Task: estimate the HSEsol result for In$_3$GaAl$_2$N$_6$ (P3m1).
Answer: theoretical widest gap near the Fermi level 1.355 eV and theoretical gap between filled and empty levels 1.355 eV

Q: What does PBEsol give for hexagonal diamond Si (P63/mmc) (under -1.5% of biaxial strain in the (0001) plane)?
A: The theoretical widest gap near the Fermi level is 0.291 eV and the theoretical gap between filled and empty levels is 0.291 eV.
Measurements on unstrained Si (4-layer polytype, P63/mmc) find a band gap of 1.2 eV (optical transmission).

Task: estimate the PBE result for Ga on the Zn site (site 3 of 5) in Zn$_5$S$_3$Se$_2$ (Cm) (Ga doping level: 6.67%) (remark: doubtful: the moment doesn't fit the electron count, so bands are partly filled on this k-mesh).
Answer: theoretical widest gap near the Fermi level 1.175 eV and theoretical gap between filled and empty levels 0.000 eV

Q: What does PBE0 give for Te substituting for As in zinc-blende AlAs (F-43m) (1 in 16)?
A: The theoretical widest gap near the Fermi level is 1.910 eV and the theoretical gap between filled and empty levels is 0.000 eV.
When undoped AlAs (zincblende, F-43m) is measured, the band gap is 2.15 eV (300 K, indirect).